{"compound": "CoPt3Cu2", "space_group": "Pmm2", "system": "(110) surface, 8.7 Å film", "method": "r2SCAN", "calculated band gap [eV]": 0.00}
{"compound": "tetragonal calcium nickel silicide CaNi4Si6 (001)", "space_group": "I-42m, No. 121", "system": "thickness t = 4.2 Å", "method": "HSE06", "calculated band gap [eV]": 0.00}
{"compound": "tetragonal Fr4OCl2 (100)", "space_group": "I4/mmm, No. 139", "system": "thickness t = 8.7 Å", "method": "PBEsol", "remark": "doubtful: the gap is so narrow that the bands may be crossed or inverted", "calculated band gap [eV]": 0.11}
{"compound": "monoclinic lanthanum molybdenum oxide LaMoO4", "space_group": "C2/c, No. 15", "method": "PBEsol", "calculated band gap [eV]": 0.00}
{"compound": "rhombohedral V-Co compound VCo3 (0001)", "space_group": "R-3m, No. 166", "system": "thickness t = 13.9 Å", "method": "r2SCAN", "remark": "doubtful", "calculated band gap [eV]": 0.00}
{"compound": "trigonal thallium cadmium chromium chloride TlCdCrCl6 (11-20)", "space_group": "P312, No. 149", "system": "thickness t = 13.0 Å", "method": "HSE12", "calculated band gap [eV]": 3.55}
{"compound": "orthorhombic CaSnO3 (100)", "system": "thickness t = 8.5 Å", "method": "LDA", "calculated band gap [eV]": 1.44, "experimental value": "bulk CaSnO3 (Pnma): band gap 4.6 eV (powder, diffuse reflectance)"}
{"compound": "orthorhombic Ag-Cu compound Ag4Cu (100)", "space_group": "Cmcm, No. 63", "system": "thickness t = 5.9 Å", "method": "HSEsol", "calculated band gap [eV]": 0.00}
{"compound": "V-Mo compound VMo2", "system": "film, in (010) orientation,, film thickness ~11 Å, {110}-oriented with respect to the parent cubic axes, Nb in place of the outermost V", "method": "HSE06", "calculated band gap [eV]": 0.00}
{"compound": "Pb2Sn2Te3S", "space_group": "P4/mmm", "method": "MS1", "calculated band gap [eV]": 0.00}
{"compound": "monoclinic Cr-Rh-Pt compound Cr2Rh3Pt4 (001)", "space_group": "C2/m, No. 12", "system": "thickness t = 15.3 Å", "method": "r2SCAN+rVV10", "remark": "not the ground state; doubtful", "calculated band gap [eV]": 0.00}
{"compound": "W2Mo3S9Se", "space_group": "Cm", "system": "sheet, 2 layers", "method": "HISS+SOC", "calculated band gap [eV]": 1.71}
{"compound": "Sc5SiTe4", "space_group": "I4/m", "system": "(100) surface, 18.2 Å film", "method": "HSE12s", "calculated band gap [eV]": 0.00}
{"compound": "tetragonal Pd-Au-Ag compound PdAu4Ag4 (001)", "space_group": "I4/mmm, No. 139", "system": "thickness t = 4.0 Å", "method": "HSE06", "calculated band gap [eV]": 0.00}
{"compound": "monoclinic Hf2VS3Se3", "space_group": "Cm, No. 8", "system": "atomically thin sheet, 2 monolayers", "method": "HSE06+D3(BJ)", "remark": "doubtful", "calculated band gap [eV]": 0.39}
{"compound": "scheelite LuNbO4 (001)", "space_group": "I41/a, No. 88", "system": "thickness t = 5.4 Å", "method": "HISS", "calculated band gap [eV]": 6.74}
{"compound": "PdV2S2Se4", "space_group": "C2/m", "system": "sheet, 1 layer", "method": "rVV10", "calculated band gap [eV]": 0.00}
{"compound": "tetragonal calcium rhodium silicide CaRhSi", "space_group": "P4/nmm, No. 129", "method": "TM", "calculated band gap [eV]": 0.00}
{"compound": "orthorhombic lithium manganese zirconium sulfide LiMnZrS4", "space_group": "Imma, No. 74", "method": "HSE06", "calculated band gap [eV]": 0.00}
{"compound": "rhombohedral hafnium sulfide HfS2", "space_group": "R-3m, No. 166", "system": "atomically thin sheet, 4 monolayers", "method": "LDA", "calculated band gap [eV]": 1.00, "experimental value": "bulk HfS2 (phase not stated): band gap 2.0 eV (bulk)"}
{"compound": "rhombohedral KAg3ZrSe3S", "space_group": "R3m, No. 160", "method": "GW (G0W0@HSE06)", "calculated band gap [eV]": 2.45}
{"compound": "monoclinic Ag-Au-In compound Ag3Au3In2", "space_group": "C2, No. 5", "method": "PBEsol", "calculated band gap [eV]": 0.00}
{"compound": "trigonal PtSeS", "space_group": "P3m1, No. 156", "method": "HSE06+D3(BJ)", "calculated band gap [eV]": 0.43}
{"compound": "strontium iridium gallium germanide SrIr4Ga2Ge4", "system": "film, in (001) orientation,, ~9 Å thick, indexed on the ordered crystal's axes, outermost Ge replaced by Pb", "method": "HSE06", "calculated band gap [eV]": 0.00}
{"compound": "NaLuPo2", "space_group": "R-3m", "system": "(11-20) surface, 8.8 Å film", "method": "PBEsol", "calculated band gap [eV]": 1.29}
{"compound": "monoclinic ordered Mg0.4Cd0.6Te (100)", "space_group": "C2, No. 5", "system": "thickness t = 5.1 Å", "method": "HSE06", "calculated band gap [eV]": 2.33, "experimental value": "Mg0.4Cd0.6Te (alloy, F-43m): band gap 2.35 eV (film, 5 K)"}
{"compound": "monoclinic niobium iron selenide NbFeSe2", "space_group": "P21/c, No. 14", "method": "HSE06+D3(BJ)", "calculated band gap [eV]": 0.00}
{"compound": "YbAl2Si2", "space_group": "P-3m1", "system": "(11-20) surface, 4.1 Å film", "method": "r2SCAN", "remark": "doubtful", "calculated band gap [eV]": 0.17}
{"compound": "CrB-type NbB (100)", "space_group": "Cmcm, No. 63", "system": "thickness t = 6.6 Å", "method": "r2SCAN", "calculated band gap [eV]": 0.00, "experimental value": "bulk NbB (Cmcm): band gap 0 eV (a metal, no gap)"}
{"compound": "rhombohedral Pd-Ni-Sn compound PdNi2Sn4", "space_group": "R-3m, No. 166", "method": "AM05", "calculated band gap [eV]": 0.00}
{"compound": "cubic Mo-Cr compound MoCr (311)", "space_group": "Fd-3m, No. 227", "system": "thickness t = 5.4 Å", "method": "r2SCAN", "calculated band gap [eV]": 0.00}
{"compound": "rhombohedral copper iron antimonide CuFeSb (11-20)", "space_group": "R3m, No. 160", "system": "thickness t = 6.1 Å", "method": "HSE06", "calculated band gap [eV]": 0.00}